Formula & Symmetry & Case & Method & Atomic volume [A^3/atom] & experimental value \\
\hline
Pb6CdSnTe8 & P2/m & - & r2SCAN & 33.7 & - \\
anticotunnite magnesium germanide & - & ε$_{biax}$ = +0.8% in the (001) plane & LDA & 19.7 & - \\
orthorhombic molybdenum diphosphide & Cmc2$_1$, No. 36 & - & PET-OMat-S (machine-learned potential) & 14.8 & - \\
Mo5Cr & C2/m & +0.5% uniaxial strain along [010] & MACE-MPA-0 (machine-learned potential) & 15.1 & - \\
Mg3Cd2HgSe6 & P3m1 & at 8 GPa & r2SCAN & 24.5 & - \\
Cu6Sn2BiSb & P-6m2 & - & r2SCAN & 18.3 & - \\
orthorhombic Ta$_4$Pd & Fmmm, No. 69 & - & PBEsol & 17.0 & - \\
cubic Sc$_2$RuIr & Fm$\bar{3}$m, No. 225 & - & LDA & 15.5 & - \\
trigonal MgMoF$_6$ & P$\bar{3}$1c, No. 163 & ε$_{biax}$ = +0.8% in the (0001) plane & CHGNet 0.3.0 (machine-learned potential) & 14.0 & - \\
D022 TaPd$_3$ & - & +2.4% [100] uniaxial strain & PBEsol & 15.1 & unstrained TaPd3 (I4/mmm): volume = 15.01 Å³/atom (diffraction) \\
pyrochlore Bi2Sn2O7 & Fd-3m & - & r2SCAN & 13.7 & - \\
orthorhombic Ru$_2$Rh$_3$Ag$_3$ & Pmm2, No. 25 & - & SevenNet-l3i5 (machine-learned potential) & 15.4 & - \\